DFT results

r²SCAN run on orthorhombic HgPbS in Pmn2_1, No. 31 finished: E_f = -0.4 eV atom⁻¹
r²SCAN run on hexagonal Y3PdZn3Si2 in P-62m, No. 189 finished: E_f = -0.8 eV atom⁻¹
LDA run on tetragonal Cs2TeO4 in I4/mmm, No. 139 (remark: doubtful: it includes the strain energy of another functional's geometry) finished: E_f = -1.7 eV atom⁻¹
BLYP run on orthorhombic NiAu5 in Cmmm, No. 65 (remark: doubtful: it includes the strain energy of another functional's geometry) finished: E_f = 0.1 eV atom⁻¹
PET-OMAD-S (machine-learned potential) run on Sr2PdPtCd6 in Amm2 finished: E_f = -0.4 eV atom⁻¹
SevenNet-0 (machine-learned potential) run on Ag3SF in R3 finished: E_f = -0.4 eV atom⁻¹
r2SCAN+SOC run on SrMgAg2In2 in P-3m1 finished: E_f = -0.3 eV atom⁻¹
HSE06 run on orthorhombic Ti2NiB2 in Cmmm, No. 65 finished: E_f = -0.8 eV atom⁻¹
PET-MAD-S 1.6+D3(BJ) (machine-learned potential) run on monoclinic BiAs3S6 in P2_1/m, No. 11 finished: E_f = -0.3 eV atom⁻¹
r²SCAN run on trigonal ScZn2 in P-3m1, No. 164 finished: E_f = -0.3 eV atom⁻¹
MS-PBEl run on tetragonal HfV2Ga4 in I4/mmm, No. 139 finished: E_f = -0.4 eV atom⁻¹
PBEsol run on orthorhombic ordered Hg0.4Zn0.6S0.4Te0.6 in Imm2, No. 44 finished: E_f = -0.4 eV atom⁻¹
HSE06 run on SrMg2Sb2O8 in R-3 (remark: doubtful: it includes the strain energy of another functional's geometry) finished: E_f = -2.0 eV atom⁻¹
PET-OMat-S (machine-learned potential) run on monoclinic HgBe3S2Te2 in Cm, No. 8 finished: E_f = -0.5 eV atom⁻¹
PET-OMAD-S (machine-learned potential) run on orthorhombic BaPbIn2N2 in Imma, No. 74 finished: E_f = 0.0 eV atom⁻¹
PBEsol run on hexagonal LaCu2Sn3 in P6/mmm, No. 191 finished: E_f = -0.2 eV atom⁻¹
HSE06 run on tetragonal Ti3Cu2Al in P4/mmm, No. 123 (remark: doubtful: it includes the strain energy of another functional's geometry) finished: E_f = -0.1 eV atom⁻¹
r²SCAN run on hexagonal NbTiGe in P-62m, No. 189 finished: E_f = -0.6 eV atom⁻¹
SCAN+rVV10 run on rutile GeO2 in P4_2/mnm, No. 136 finished: E_f = -1.9 eV atom⁻¹; vs measured: formation enthalpy -580.1 kJ/mol (298.15 K)
PBEsol run on orthorhombic ordered Mg0.2Cd0.4Hg0.4Te in Imm2, No. 44 finished: E_f = -0.4 eV atom⁻¹
SevenNet-l3i5 (machine-learned potential) run on hexagonal Mg2ScZn6 in P6/mmm, No. 191 finished: E_f = -0.2 eV atom⁻¹
PBEsol run on monoclinic Al2B4As3P3 in Cm, No. 8 (remark: doubtful: it relaxed to a cell whose proportions differ from the given one's by over 8%) finished: E_f = -0.1 eV atom⁻¹
r²SCAN run on tetragonal AgCuHgSiS4 in I-4, No. 82 finished: E_f = -0.5 eV atom⁻¹
MACE-MPA-0 (machine-learned potential) run on orthorhombic Cs3InP2 in Ibam, No. 72 finished: E_f = -0.4 eV atom⁻¹